r2SCAN run on CsYZnSe3 in Cmcm, #63 finished: electronic dielectric constant = 5.04
r2SCAN run on LuAlSnO5 in Pbam finished: V/N = 11.4 Å³/atom
r2SCAN run on SrCa7Pd2 in P4mm finished: formation energy per atom = -0.31 eV/atom
r2SCAN run on rhombohedral K2Sn2O3 finished: V/N = 21.3 Å³/atom; vs measured: volume 21.28 Å³/atom (diffraction)
r2SCAN run on chalcopyrite LiInTe2 in I-42d, #122 finished: clamped-ion permittivity ε∞ computed with the r2SCAN functional = 6.39
r2SCAN run on PdBr2F in Immm, #71 finished: transparency bandwidth above the lowest plasmon energy = 3.59 eV, bandwidth of hyperbolic dispersion = 0.88 eV, chroma C* = 4, lightness index L* = 74, CIE a* = -4, CIELAB b* = 2
HSE06, on the structure from r²SCAN, of the electrons alone, at long wavelengths run on V2O5 in P4/n, #85 finished: index of refraction calculated with HSE06 = 2.211, birefringence at the HSE06 level = 0.417; vs measured: V2O5 (Pmmn): refractive index 2.42
rev-vdW-DF2 run on SrZnN in P4/nmm, #129 finished: V/N = 18.5 Å³/atom
PBE run on LaSBr in Pmn21 finished: formation energy per atom = -2.14 eV/atom
r2SCAN run on LiBeSi2P in P3m1, #156 finished: theoretical density = 2.25 g cm⁻³, decomposition energy (negative if stable) = 122 meV atom⁻¹, E_coh = 3.90 eV/atom
r²SCAN+rVV10 run on RbSbB6O12 in P213, #198 finished: V/N = 12.4 Å³/atom
PET-OMAD, harmonic (on a structure that the potential relaxed and DFT didn't) run on RbSrAs in P63/mmc, #194, element: Sr finished: lowest Γ-point optical phonon frequency from a machine-learned potential (negative if imaginary) = 63 cm⁻¹, maximum phonon frequency at Γ from a machine-learned interatomic potential (no NAC) = 135 cm⁻¹, phonon ω_min over cell-doubling q (ML potential, < 0 if imaginary) = -22 cm⁻¹, most negative phonon frequency (MLIP, 0 if no imaginary modes) = -22 cm⁻¹, maximum phonon frequency (machine-learning potential) = 162 cm⁻¹
an optimally tuned hybrid (PBE-based, with a spin-orbit correction) run on La2O2Te in I4/mmm, #139 finished: theoretical band gap indirectness (E_dir − Eg) from the optimally tuned hybrid = 0.17 eV
r2SCAN run on ScTa2C3 in P-3m1, #164 finished: theoretical density = 10.67 g cm⁻³, decomposition energy (negative if stable) = 21 meV atom⁻¹, E_coh = 7.94 eV/atom, total DOS at the Fermi energy = 0.24 per eV per atom
r²SCAN+rVV10 run on Mg2AsI in R-3m, #166 finished: m*_DOS,e = 0.603 m_0, lightest principal electron mass = 0.26 m_0, electron effective mass in the heaviest direction = 0.29 m_0, CB to CB+1 separation ΔE at the CBM k-point = 1.74 eV, hole density-of-states effective mass = 2.099 m_0, hole effective mass in the lightest direction = 0.457 m_0
an independent-particle absorption spectrum (r²SCAN+rVV10, shifted to HSE06's gap) run on Li2BaGeSe4 in I-42m, #121 finished: birefringence value (Δn) at λ = 589 nm = 0.035, n(589 nm) = 2.45, theoretical absorption onset offset E_onset − Eg = 1.11 eV